At the r2SCAN meta-GGA level, tetragonal Ir$_4$ZrLa$_2$Ge$_3$ (P-4m2) shows a bulk modulus of 155 GPa.
At the r2SCAN meta-GGA level, WC-type ZrSe (P-6m2) shows a bulk modulus of 126 GPa.
According to r2SCAN+rVV10, C22H27CoO6Ti (P1) has a bulk modulus of 11 GPa.
According to r2SCAN+rVV10, C13H13N3OS (P21) has a bulk modulus of 17 GPa.
According to r2SCAN+rVV10, monoclinic ThBaTe$_4$ (C2/m) has a bulk modulus of 41 GPa.
According to r2SCAN meta-GGA, hexagonal Rb$_2$Si$_4$O$_9$ (P6$_3$/m) has a bulk modulus of 101 GPa.
According to r2SCAN meta-GGA, tetragonal AuHfSc (P4mm) has a bulk modulus of 108 GPa.
According to r2SCAN meta-GGA, V3As2 (P4/m) has a bulk modulus of 107 GPa.
At the r2SCAN meta-GGA level, Zr6NiSn2 (P-62m) shows a bulk modulus of 117 GPa.
At the r2SCAN meta-GGA level, tetragonal Bi$_2$SnPd$_6$ (I4mm) shows a bulk modulus of 103 GPa.
According to r2SCAN meta-GGA, rhombohedral Zn$_2$Mg$_7$Ca$_3$ (R-3m) has a bulk modulus of 36 GPa.
At the r2SCAN meta-GGA level, CaIr5Zn7 (Imm2) shows a bulk modulus of 150 GPa.
At the r2SCAN meta-GGA level, monoclinic RuRhO$_4$ (P2$_1$/c) shows a bulk modulus of 269 GPa.
Experimentally, CrN2 (P63/mmc) has a bulk modulus of 286 GPa (in situ high-pressure X-ray diffraction). According to r2SCAN meta-GGA, CrN2 (P-6m2) has a bulk modulus of 347 GPa.
According to r2SCAN meta-GGA, tetragonal MnTiSb (P4/nmm) has a bulk modulus of 87 GPa.
According to r2SCAN+rVV10, BaPt2Sb (R-3m) has a bulk modulus of 78 GPa.
According to r2SCAN meta-GGA, orthorhombic Ru$_6$Ta$_5$Sb (Immm) has a bulk modulus of 261 GPa.
At the r2SCAN meta-GGA level, orthorhombic BeZnSe$_2$ (Pmn2$_1$) shows a bulk modulus of 71 GPa.
According to r2SCAN+rVV10, orthorhombic GaKSb$_4$ (Pnma) has a bulk modulus of 26 GPa.
According to r2SCAN+U, monoclinic Mn$_4$CuO$_8$ (C2/m) has a bulk modulus of 75 GPa.
At the r2SCAN+rVV10 level, trigonal Bi$_3$YLa$_2$ (P-3m1) shows a bulk modulus of 55 GPa.
At the r2SCAN meta-GGA level, rhombohedral MgHfO$_3$ (magnesium hafnate) (R3c) shows a bulk modulus of 172 GPa.
According to r2SCAN meta-GGA, tetragonal AlIn$_4$Zr$_5$ (P4/mmm) has a bulk modulus of 102 GPa.
At the r2SCAN meta-GGA level, tetragonal Zr$_5$Ge$_3$ (I4/mcm) shows a bulk modulus of 127 GPa.
At the r2SCAN+rVV10 level, CeP (Fm-3m) shows a bulk modulus of 66 GPa.
According to r2SCAN meta-GGA, MgCrO4 (C2/m) has a bulk modulus of 95 GPa.
At the r2SCAN+U+rVV10 level, monoclinic Mn$_2$MgBr$_6$ (C2/m) shows a bulk modulus of 22 GPa.
At the r2SCAN meta-GGA level, cubic Al$_{16}$Pt$_7$Ti$_6$ (Fm-3m) shows a bulk modulus of 153 GPa.
At the r2SCAN+rVV10 level, orthorhombic Cd$_3$AsCl$_3$ (Pnma) shows a bulk modulus of 36 GPa.
At the r2SCAN meta-GGA level, Ti4NbRu5 (P4/mmm) shows a bulk modulus of 235 GPa.
At the r2SCAN meta-GGA level, orthorhombic RhY$_2$La (Pnma) shows a bulk modulus of 51 GPa.
According to r2SCAN meta-GGA, PrCr2Al20 (Fd-3m) has a bulk modulus of 91 GPa.